rhombohedral Li2NbSbO6 (R3, No. 146) was studied in WC, where its calculated smallest direct gap equals 2.930 eV.
Within PBE+D3(BJ), Al2SeS (P-3m1) (on the lattice of Ga2SeS) is found to have a lowest optical phonon at the zone centre (negative if imaginary) of 27.92 cm⁻¹, a mean electronic relative permittivity of 6.436, a long-wavelength refractive index (mean over directions) of 2.537 and a birefringence (extraordinary less ordinary index) of -0.275.
W5MoN6 (P-6m2) (+0.5% biaxial strain in the (0001) plane) was studied in PBE, where its lattice constant a equals 2.885 Å, its lattice constant c equals 17.36 Å, its density equals 14.59 g/cm³, its mean distance to the nearest neighbour equals 2.193 Å, its shortest distance from Mo to its first shell of neighbours equals 2.244 Å and its longest distance from Mo to its first shell of neighbours equals 2.244 Å.
Within LDA, hexagonal LaThRu6B4 (P6/mmm, No. 191) (-3% biaxial strain in the (10-10) plane, other dimensions held) is found to have a density of states within about 0.4 eV of the Fermi level of 0.671 states/eV per atom.
trigonal HfTe2 (P-3m1, No. 164) was studied in PBE+D3(BJ), where its formation energy equals -0.82 eV/atom.
Ta2N (P-31m) was studied in PBEsol, where its lattice constant a equals 5.267 Å, its lattice constant c equals 4.917 Å, its density equals 15.86 g/cm³ and its mean distance to the nearest neighbour equals 2.138 Å. When Ta2N (P-31m) is measured, a = 5.285, c = 4.919 Å. When Ta2N (hexagonal) is measured, the density is 15.78 g/cm³.
Within PBE, monoclinic MnFeCo2 (P2/m, No. 10) is found to have a shortest distance from Fe to its first shell of neighbours of 2.446 Å and a longest distance from Fe to its first shell of neighbours of 2.476 Å.
rhombohedral In2GaAlS6 (R3, No. 146) was studied in HSE06@PBE, where its calculated smallest direct gap equals 1.680 eV.
trigonal Ag2Al3 (P-3m1, No. 164) (-1.5% uniaxial strain along [0001]) was studied in EAM (force field), where its volume equals 19.2 Å³/atom.
Within r2SCAN, orthorhombic YNbO4 (Cmmm, No. 65) (at 6 GPa) is found to have a mean electron effective mass of 0.86 m_e.
rhombohedral Ti4CrN5 (R-3m, No. 166) (at 3 GPa) was studied in PBE, where its net magnetic moment equals 0.21 μB/atom.
trigonal BaCd2P2 (P-3m1, No. 164) (-0.8% biaxial strain in the (0001) plane) was studied in PBE (remark: without LO-TO splitting), where its highest zone-center phonon frequency equals 246 cm-1. In the lab, unstrained BaCd2P2 (P-3m1) shows a highest zone-centre phonon of 262 cm⁻¹ (powder, Raman).
Within PBE, monoclinic Sc2InGaO6 (Cm, No. 8) (remark: without LO-TO splitting) is found to have a highest zone-center phonon frequency of 670 cm-1.
A 2D sheet of GeGaSbSe4 was studied in HSE06@PBE, where its calculated smallest direct gap equals 0.633 eV.
wurtzite InN was studied in SevenNet-0+D3(BJ) (machine-learned potential), where its shear modulus (Hill average) equals 47.08 GPa, its Young's modulus (Hill average) equals 124.8 GPa, its elastic constant C11 equals 191.4 GPa, its elastic constant C12 equals 98.20 GPa, its elastic constant C13 equals 76.66 GPa and its elastic constant C33 equals 189.9 GPa. Measurements on it find a C12 of 104 GPa (wurtzite, 300 K). Measurements on InN (P63mc) find a C11 of 225 GPa (film, grazing-incidence inelastic x-ray scattering), a C13 of 108 GPa (film, grazing-incidence inelastic x-ray scattering) and a C33 of 265 GPa (film, grazing-incidence inelastic x-ray scattering).
Within MS2, cubic PbSn (F-43m, No. 216) is found to have a calculated band gap of 0.00 eV.
RbYOSe (Pmm2) (on the lattice of RbLaOSe) was studied in HSEsol, where its calculated band gap equals 1.47 eV.
Cu (Fm-3m) (+2% uniaxial strain along [111]) was studied in r2SCAN, where its density of states at the Fermi level equals 0.286 states/eV per atom, its mean Fermi velocity equals 11.51 10⁵ m/s, its energy relative to the unstrained cell equals 2.990 meV/atom and its uniaxial stress, positive in tension equals 4.148 GPa.
cubic HfCo2 (Fd-3m, No. 227) (at 12 GPa) was studied in r2SCAN (remark: without LO-TO splitting), where its highest zone-center phonon frequency equals 364 cm-1.
Within r2SCAN, B2 ScCu (Pm-3m) is found to have a density of states within about 0.2 eV of the Fermi level of 0.633 states/eV per atom, a shear modulus (Hill average) of 43.68 GPa, a Young's modulus (Hill average) of 113.8 GPa, an elastic constant C11 of 142.2 GPa, an elastic constant C12 of 73.22 GPa and an elastic constant C44 of 51.15 GPa.
Within LDA, Sb2Te3 (C2/m) is found to have a volume of 30.2 Å³/atom. Experiment gives Sb2Te3 (R-3m) a volume of 31.97 Å³/atom (302 K, diffraction).
Within PBEsol, monoclinic Bi3Se4Br (C2/m, No. 12) (+1.6% uniaxial strain along [010], other dimensions held) is found to have a mean distance to the nearest neighbour of 2.813 Å, a shortest distance from Se to its first shell of neighbours of 2.721 Å and a longest distance from Se to its first shell of neighbours of 2.847 Å.
Within PBEsol, HfTi3O8 (P-4m2) is found to have a volume of 10.0 Å³/atom.
Within PBE+D3(BJ), hexagonal NaSnP (P63mc, No. 186) (remark: doubtful: it includes the strain energy of another functional's geometry) is found to have a formation energy of -0.34 eV/atom.
monoclinic ScInN2 (C2/m, No. 12) (-2.25% biaxial strain in the (001) plane) was studied in r2SCAN, where its hole mass (harmonic mean over directions) equals 0.538 m_e.
Within r2SCAN, trigonal AuBS2 (P3m1, No. 156) is found to have a mean electron effective mass of 0.30 m_e.
orthorhombic TiZr2NbSi4 (Pmm2, No. 25) was studied in LAK (remark: doubtful: it includes the strain energy of another functional's geometry), where its formation energy equals -0.35 eV/atom.
rhombohedral PbBi (R-3m, No. 166) was studied in PBE (remark: doubtful), where its energy relative to the P4/mmm structure equals 7.14 meV/atom.
monoclinic TeSe5 (C2, No. 5) was studied in PBE+D3(BJ) (remark: doubtful: the gap is so narrow that the bands may be inverted), where its mean electron effective mass equals 0.07 m_e.
Within PET-MAD-S 1.6 (machine-learned potential), rhombohedral Pt3NiAl4 (R3, No. 146) (+2% uniaxial strain along [1-100]) is found to have an energy relative to the unstrained cell of 3.453 meV/atom and a uniaxial stress, positive in tension of 3.827 GPa.
Within PBEsol, orthorhombic Ru3Ni (Pmmm, No. 47) (at 5 GPa) is found to have a longest distance from Ru to its first shell of neighbours of 2.659 Å and a change in volume of -1.517 %.
Within HSE06@PBE, triclinic YTaBr2Cl6 (P1, No. 1) (-0.5% uniaxial strain along [001]) is found to have a calculated band gap of 2.99 eV.